formula; symmetry; experimental value; functional; cell volume per atom [A^3/atom]
Hf4O11V2; C2/m; -; PBE; 13.4
Cl5CsSn2; I4/mcm; volume = 30.91 Å³/atom (diffraction); PBEsol; 29.6
AsCa; P-62m; volume = 26.39 Å³/atom (diffraction); r2SCAN+rVV10; 26.0
BaBi2O4; P4/mmm; -; r2SCAN+rVV10; 22.0
TlGeTe2; C2/c; -; r2SCAN+rVV10; 30.8
LaZn3; Cmcm; -; PBE; 20.6
N2NbZr2; P4/nmm; -; r2SCAN; 13.5
Al2Be18C9N2; R3m; -; r2SCAN; 7.2
LiCd2; Cmcm; -; r2SCAN; 19.2
Cu2MnZn; F-43m; -; r2SCAN; 12.7
NbO3Tl; Ima2; -; r2SCAN; 15.3
AgAlP4Si2; I-42m; -; r2SCAN+rVV10; 19.4
Br2Hg; Pa-3; Br2Hg (Cmc21): volume = 32.73 Å³/atom (diffraction); r2SCAN+rVV10; 33.3
Rb2PoBr6; P42/m; -; r2SCAN+rVV10; 41.0
MnO8Tc2; C2/c; -; r2SCAN; 15.3
ordered CsAgLaBr0.5Cl4.5; C2; -; r2SCAN+rVV10; 28.2
As2Fe2K; I4/mmm; -; r2SCAN; 21.7
CuNaSe2Sn; P4/nmm; -; HSE06; 22.7
Cs2S3Ta; C2/m; -; r2SCAN+rVV10; 31.0
AlMo2O8Rb; P-3; -; r2SCAN; 16.5
AgAu4I5; P-421m; -; r2SCAN+rVV10; 31.9
CdCrO7S; P21; -; r2SCAN; 15.7
Cl7CoW; P42/mmc; -; r2SCAN+rVV10; 26.5
CsF5Pd2; Imma; volume = 17.03 Å³/atom (diffraction); PBE; 18.3
Bi4F4La2Te7; R-3m; -; r2SCAN+rVV10; 27.8
CoFe2Ir; Fm-3m; -; r2SCAN+rVV10; 12.6
OsOF3; P42/mnm; -; r2SCAN+rVV10; 12.5
MnCrGeO6; Pnc2; -; r2SCAN+U; 9.2
MnRb2S2; Ibam; volume = 29.44 Å³/atom (diffraction); PBE; 29.6
Al2Tm3; P42/mnm; -; r2SCAN; 24.5
KO8ScW2; P2/c; -; r2SCAN; 13.3
HgTi2N2Cl4; P21/c; -; r2SCAN+rVV10; 20.1